| crystal | space group | system | observed | theory | remark | result |
|---|---|---|---|---|---|---|
| Ti2CoPd2Si4 | P-3m1 | on the lattice of Ti2CoNi2Si4 | - | r2SCAN | - | elastic constant C33 328.1 GPa; elastic constant C44 20.82 GPa; Poisson's ratio (Hill average) 0.425; longitudinal speed of sound in a polycrystal 6.879 km/s; transverse speed of sound in a polycrystal 2.482 km/s; elastic Debye temperature 350.1 K |
| La2PdPtIn2N2 | P21/m | - | - | PET-OMat-S (machine-learned potential) | - | lowest optical phonon at the zone centre (negative if imaginary) 25.83 cm⁻¹ |
| ZnPbO3 | R32 | R32 ordering, 57% unlike pairs | - | HSE06 | - | theoretical band gap 1.3 eV |
| La3RhS2 | I4/mmm | - | - | HSE06 | - | volume 26 Å³ per atom |
| FeCoPtNi | P2/m | +1% biaxial strain in the (100) plane | - | vdW-DF-C09 | - | density of states within about 0.2 eV of the Fermi level 0.873 states/eV per atom; mean Fermi velocity 3.282 10⁵ m/s; spin polarisation near the Fermi level -55.54 %; largest spin moment on one atom 2.837 μB |
| WSTe | Cm | - | - | HSEsol | - | theoretical band gap 0.9 eV |
| Ca4Ir2NiPtN4 | Fmmm | - | - | PET-OMat-S (machine-learned potential) | - | volume 16 Å³ per atom |
| Ge7C | Pmm2 | +3% (010) biaxial strain | - | optB88-vdW | - | theoretical band gap 0.0 eV |
| Zn2HgS2Te | Imm2 | - | - | r2SCAN | doubtful: it includes the strain energy of another functional's geometry | energy of formation -0.6 eV per atom |
| hafnia (HfO2) | Pbcn | uniaxial strain ε = -1.5% along [001] | - | MS-PBEl | - | energy relative to the unstrained cell 2.089 meV/atom; uniaxial stress, positive in tension -3.391 GPa |
| Ni5Ge | C2/m | - | - | MACE-MPA-0 (machine-learned potential) | without LO-TO splitting | top optical phonon 272 cm⁻¹ |
| La2Ni4GaSi3 | P-4m2 | - | - | HSE06 | - | density of states within about 0.2 eV of the Fermi level 0.457 states/eV per atom |
| Rh2Al3 | P-3m1 | - | - | WC | doubtful: it includes the strain energy of another functional's geometry | energy of formation -0.8 eV per atom |
| TbPtSb | F-43m | - | - | PBEsol+U+SOC | - | net moment 2.0 μB per atom |
| Zn2PtO4 | Cmmm | - | - | LDA | - | volume 11 Å³ per atom |
| SnSiC2 | R3m | - | - | rev-vdW-DF2 | - | energy of formation 0.6 eV per atom |
| W | Im-3m | -0.5% uniaxial strain along [110] | - | MACE-MPA-0 (machine-learned potential) | - | energy relative to the unstrained cell 0.492 meV/atom; uniaxial stress, positive in tension -1.974 GPa |
| C2H5O3Re | P21/c | at 1.5 GPa | - | SCAN | - | theoretical band gap 4.0 eV |
| Te3As4 | R-3m | - | - | r2SCAN+D3(BJ) | - | lattice constant a 3.967 Å; lattice constant c 79.48 Å; density 6.279 g/cm³; mean distance to the nearest neighbour 2.765 Å |
| NaZnBi | P4/nmm | - | - | LDA | - | density of states within about 0.2 eV of the Fermi level 0.127 states/eV per atom |
| strontium molybdate(IV) (SrMoO3) | Imma | strained +4.5% in shear between [100] and [001] | - | r2SCAN | doubtful | density of states within about 0.2 eV of the Fermi level 0.413 states/eV per atom |
| Ga7AlTe2Se6 | P3m1 | at 4 GPa | - | HSE06+D3 | - | lattice constant a 3.756 Å; lattice constant c 30.88 Å; density 5.476 g/cm³; mean distance to the nearest neighbour 2.443 Å; shortest distance from Se to its first shell of neighbours 2.429 Å; longest distance from Se to its first shell of neighbours 2.448 Å |
| SnSiMn6Ge4 | P6/mmm | - | - | r2SCAN | - | spin polarisation near the Fermi level -27.08 %; largest spin moment on one atom 2.403 μB |
| HfZrO4 | Cmmm | +0.75% shear strain between [100] and [001] | - | PBEsol | doubtful | mean electron mass 0.84 electron masses |
| calcium nickel nitride (CaNiN) | P4/mmm | - | - | LDA | doubtful: it includes the strain energy of another functional's geometry | energy of formation -0.9 eV per atom |
| reidite (zirconium orthosilicate) | I41/a | - | volume 10.09 Å³/atom (diffraction) | MS-PBEl | - | volume 10 Å³ per atom |
| LuNi4Cu3O12 | Im-3 | - | - | SevenNet-0 (machine-learned potential) | without LO-TO splitting | top optical phonon 522 cm⁻¹ |
| Si2CO6 | C222 | - | - | r2SCAN | - | mean electron mass 0.54 electron masses |
| WMo2Pt2 | I4mm | - | - | PET-OMat-S (machine-learned potential) | - | bulk modulus 258 GPa |
| niobium(V) oxide (Nb2O5) | Pmma | - | Nb2O5 (α): electron mass 4 m_e (oxygen-deficient, n-type, Seebeck effect) | r2SCAN | - | mean electron mass 0.56 electron masses |
| Mn3Sn | Fm-3m | - | - | PBEsol+DMFT | not the ground state | largest lasting moment of a d shell in the paramagnet 3.677 μB; largest instantaneous moment of a d shell 3.803 μB |
| Ba2HgSbBi | Cmc21 | -1.5% biaxial strain in the (001) plane | - | r2SCAN | - | energy relative to the unstrained cell 3.114 meV/atom; mean in-plane stress, positive in tension -0.820 GPa |